DFT results

MgCu₅S₅Se (P3m1, trigonal), +0.75% biaxial strain parallel to (0001) | r²SCAN | cell parameter a: 3.765 Å | length of lattice vector c: 18.21 Å | theoretical density: 4.318 g/cm3 | mean NN distance: 2.269 Å | min. Mg–1NN distance: 2.377 Å | longest Mg bond length in the first coordination shell: 2.450 Å
rock-salt TaC (Fm-3m), +0.8% biaxial strain in the (001) plane | MACE-MPA-0 (machine-learned potential) | minimum optical phonon frequency ω_min at the Γ point (imaginary modes negative): 419.0 cm⁻¹
ZrSnS₂Se₂ (C2/m, monoclinic) | rVV10 (remark: without LO-TO splitting) | highest Γ-point phonon frequency: 288 cm⁻¹
FeRh₄ZnSn₂ (P4/mmm, tetragonal) | r²SCAN (remark: not the ground state) | net magnetic moment μ: 0.5 μB/atom
L12 FePd₃ (Pm-3m, cubic), pressurized to 7.5 GPa | r2SCAN+SOC | near-Fermi-level density of states (DOS, window half-width ≈ 0.2 eV): 0.585 states/eV per atom | max. atomic spin moment m_s: 3.473 μB | largest single-atom μ_orb (magnitude): 0.058 μB [experimental value: FePd3 (Pm-3m) at ambient pressure: ordered moment 2.86 μB (for Fe, ordered alloy, neutron diffraction)]
LiRhSe₂ (P-3m1, trigonal), pressurized to 16 GPa | LDA (VWN) (remark: doubtful: the gap is so narrow that the bands may be crossed or inverted) | calculated min. direct gap: 0.447 eV
MnNi₆In (P4/mmm, tetragonal) | MS1 | net magnetic moment μ: 0.9 μB/atom
TiTaGaC (P-3m1, trigonal), lattice fixed to that of HfTaGaC | PBEsol+DMFT | maximum PM-phase persistent d-shell moment: 0.051 μB | largest instantaneous d-shell magnetic moment: 1.558 μB | quasi-particle mass in units of the bare band mass: 1.047
AuPF₆ (C2/c, monoclinic) | HSE (remark: doubtful: it includes the strain energy of another functional's geometry) | structural energy difference relative to the Fm-3m form: -20.50 meV/atom
ZrCo5 (F-43m) | optB86b-vdW | enthalpy of formation: -0.2 eV atom⁻¹
SrMoFeP₂ (I-4m2, tetragonal), uud state | GGA-PBEsol (remark: doubtful) | ΔE vs. the FM-start solution: 5.493 meV per Fe atom
MgCd3Se4 (C2/m) | HSE | calculated min. direct gap: 0.897 eV
TiVO₄ (I-4m2, tetragonal), +0.75% biaxial strain parallel to (001) | r²SCAN | average volume per atom: 11 Å^3/atom
NaMgBiI₆ (P312, trigonal) | GGA-PBEsol | enthalpy of formation: -1.0 eV atom⁻¹
Mg₄Pb₃S₆Se (R3m, rhombohedral) | SevenNet-0 (machine-learned potential) | enthalpy of formation: -0.9 eV atom⁻¹
3R-NbS₂ | MN15-L | near-Fermi-level density of states (DOS, window half-width ≈ 0.2 eV): 0.927 states/eV per atom | avg. Fermi velocity v_F: 2.161 10⁵ m/s
Zn2GeO4 (R-3), -3% uniaxial strain along [0001] | GGA-PBEsol (remark: without LO-TO splitting) | highest Γ-point phonon frequency: 779 cm⁻¹ [experimental value: unstrained Zn2GeO4 (R-3): highest zone-centre phonon 802 cm⁻¹ (micro-Raman)]
ordered Ga₀.₈₇₅Al₀.₁₂₅As₀.₂₅Sb₀.₇₅ (R3m, rhombohedral) | PET-MAD-S 1.6 (machine-learned potential) | bulk modulus B: 53 GPa
CdAsP (C2, monoclinic), pressurized to 0.5 GPa | LDA | near-Fermi-level density of states (DOS, window half-width ≈ 0.2 eV): 0.304 states/eV per atom
NbCu₃ (Fm-3m, cubic) | r²SCAN | near-Fermi-level density of states (DOS, window half-width ≈ 0.2 eV): 0.356 states/eV per atom | avg. Fermi velocity v_F: 4.217 10⁵ m/s | shear modulus (VRH average): 53.66 GPa | polycrystalline Young's modulus (Hill): 146.1 GPa | elastic stiffness coefficient c11: 202.5 GPa | elastic stiffness coefficient c12: 162.3 GPa
post-perovskite MgGeO₃, +1% biaxial strain parallel to (001) | LDA (remark: doubtful) | hole conductivity effective mass (directional harmonic mean): 1.667 mₑ
MgZnSiAl₂ (I4mm, tetragonal), +3% uniaxial deformation along [110], cell otherwise fixed | r2SCAN+D4 | near-Fermi-level density of states (DOS, window half-width ≈ 0.2 eV): 0.301 states/eV per atom | energy difference ΔE with respect to the unstrained lattice: 5.187 meV/atom | σ_uniaxial (tensile > 0): 3.122 GPa
anti-Ruddlesden–Popper Ca₄Bi₂O | AM05 | calculated bandgap energy: 0.9 eV
La₂P (I4/mmm, tetragonal), -2.25% biaxial strain parallel to (001) | r²SCAN | ε_zz (z normal to the (001) plane): 1.353 %